Calculated properties

[DFT (r2SCAN)] Pb₂Tl₂O₃ [I2₁3]: mh* along the heaviest direction = 1.00 m₀, splitting between the top two valence bands at the VBM = 1.00 eV, minimum CB to CB+1 separation ΔE_min around the CBM = 0.00 eV, smallest energy separation to the next band among states near the valence band maximum = 0.74 eV, energy of the lowest opposite-spin conduction state above the conduction band minimum = 0.00 eV, energy separation between the VBM and the opposite-spin valence band edge = 0.00 eV
[G0W0@r²SCAN, before the exciton] monoclinic zinc tungsten oxide: calculated G0W0 band gap without excitonic effects = 4.57 eV
[r²SCAN+rVV10] Bi₅CsS₈ [C2/m]: density ρ = 5.94 g cm⁻³, decomposition energy ΔEd (compound minus competing phases) = 27 meV/atom, cohesion energy = 3.30 eV atom⁻¹
[hybrid DFT (HSE06)] Cu₄GeS₄ [P2₁/c]: calculated electronic band gap = 1.53 eV
[hybrid DFT (HSE06)] CeCl2F6 [P-1]: calculated Eg (direct) = 2.32 eV
[DFT (r2SCAN)] tetragonal copper manganese arsenide: largest atomic magnetic moment = 3.97 μB, μ_0M_s = 0.00 T, magnitude of the spin polarisation of the Fermi-level density of states = 0.0 %, energetic preference for ferromagnetism over the lowest-lying alternative ordering = -155 meV per magnetic atom [measured: MnCuAs (tetragonal Cu2Sb type, P4/nmm): ordered moment 3.6 μB (film, for Mn, 300 K, neutron diffraction)]
[DFT (r2SCAN)] Au₂BaSb₂ [I4/mmm]: volume = 27.0 Å^3/atom
[DFT (r2SCAN)] PbCsPO₄ [Pnma]: magnetic moment = 0.00 μ_B/atom
[r²SCAN+rVV10] vacancy-ordered double perovskite caesium hexachloroplatinate: calculated electronic band gap = 2.17 eV [measured: optical gap 2.16 eV (powder)]
[DFT (r2SCAN)] BeAs₂O₆ [C2]: static k value = 6.2
[hybrid DFT (HSE06)] sulfuric anhydride [P2₁/c]: calculated electronic band gap = 7.49 eV
[DFT (r2SCAN)] MoHf₂Li₁₀N₈ [P2₁/m]: m*_DOS,e = 3.54 m₀, electron effective mass in the lightest direction = 0.67 m₀, largest principal value of the conduction-band effective mass tensor = 7.67 m₀, splitting between the lowest and next conduction bands at the conduction band minimum = 0.10 eV, valence-band DOS effective mass = 1.72 m₀, smallest principal effective mass of holes = 0.40 m₀
[time-dependent r²SCAN] CsCl-type AlIr: energy of the dominant peak in the electron energy-loss spectrum from time-dependent DFT = 24.9 eV
[phonons alone in PBEsol, at 300 K] CaThH4 [P4/mmm]: electron mean free path at 300 K = 13.9 nm
[the Bethe-Salpeter equation (on r²SCAN's bands)] VCuK₂O₅ [P2₁/m]: lowest singlet exciton binding energy from the Bethe–Salpeter equation = 1.670 eV, first bright exciton energy above S1 = 1161 meV, energy of the first non-dark singlet exciton relative to the lowest singlet = 736 meV, energy of the lowest singlet exciton relative to the lowest triplet = 313.8 meV
[DFT (r2SCAN)] GaCu₂Sr [R-3m]: volume = 20.7 Å^3/atom [measured: volume 20.96 Å³/atom (diffraction)]
[DFT (r2SCAN)] chalcopyrite copper gallium selenide: m*_DOS,e = 0.08 m₀, electron effective mass in the lightest direction = 0.09 m₀, largest principal value of the conduction-band effective mass tensor = 0.09 m₀, splitting between the lowest and next conduction bands at the conduction band minimum = 1.59 eV, valence-band DOS effective mass = 0.74 m₀, smallest principal effective mass of holes = 0.49 m₀ [measured: hole mass 1.2 m_e]
[DFT (r2SCAN)] V₂Tl₂K₂O₇ [P-3m1]: density ρ = 5.06 g cm⁻³, decomposition energy ΔEd (compound minus competing phases) = -17 meV/atom, cohesion energy = 4.89 eV atom⁻¹
[DFT (r2SCAN)] RbZn₂BO₃Br₂ [R32]: magnetic moment = 0.00 μ_B/atom
[DFT (r2SCAN)] NbLiSiAs [P4/nmm]: volume = 15.3 Å^3/atom
[hybrid DFT (HSE06)] ZnLi₃SbO₅ [Cm]: calculated Eg (direct) = 3.22 eV
[PET-OMAD, anharmonic (SCPH), static frequency at 300 K, on a structure that the potential relaxed and DFT didn't] Al₂HgTe₄ [I-4], temperature: 300: static frequency of the lowest-lying zone-centre optic mode at 300 K by SCPH with a machine-learning interatomic potential = 38 cm-1
[DFT (r2SCAN)] Th₂N₂Se [P-3m1]: K0 = 123 GPa
[hybrid DFT (HSE06)] PbFCl-type barium hydride chloride: calculated Eg (direct) = 4.52 eV
[hybrid DFT (HSE06)] Li2CdSiO4 [I-42m]: calculated Eg (direct) = 5.08 eV
[r²SCAN with independent particles and G0W0's gap, where absorption reaches 1 per μm] B2S3 [P1], gap: G0W0, wavelength: 589, thickness: 500 (remark: by direct transitions alone, 0.03 eV above the indirect gap): photon energy at α = 1 × 10⁴ cm⁻¹ = 4.09 eV
[r²SCAN+D4] antimonyl bromide [Pnma]: highest Γ-point phonon frequency without LO–TO splitting = 598 cm-1, strongest Raman mode frequency = 172 cm-1, Raman scattering efficiency of the strongest peak above 50 cm⁻¹ = 1699.8 10⁻⁹ per cm and steradian, combined scattering efficiency of all Raman peaks above 50 cm⁻¹ (longitudinal optical phonons omitted) = 6223.2 10⁻⁹ per cm and steradian, integrated intensity of the dominant Raman line normalised to the sum over all lines above 50 cm⁻¹ (LO lines excluded) = 27 %
[r²SCAN+rVV10] lithium zinc orthogermanate [Pmn2₁]: density ρ = 4.24 g cm⁻³, decomposition energy ΔEd (compound minus competing phases) = -20 meV/atom, cohesion energy = 4.62 eV atom⁻¹
[hybrid DFT (HSE06)] Ca6Ge2Se3S5 [R3m]: calculated Eg (direct) = 1.44 eV, density ρ = 3.37 g cm⁻³, decomposition energy ΔEd (compound minus competing phases) = 30 meV/atom
[DFT (r2SCAN)] HfMg₂Li₂TeSe₄ [C2/m]: formation energy = -1.35 eV atom⁻¹
[r²SCAN+rVV10] cesium tetrathiotungstate [P3m1]: density ρ = 3.72 g cm⁻³, decomposition energy ΔEd (compound minus competing phases) = 107 meV/atom, cohesion energy = 4.29 eV atom⁻¹
[DFT (r2SCAN)] Sr3O(O2)2 [Imm2]: density ρ = 4.70 g cm⁻³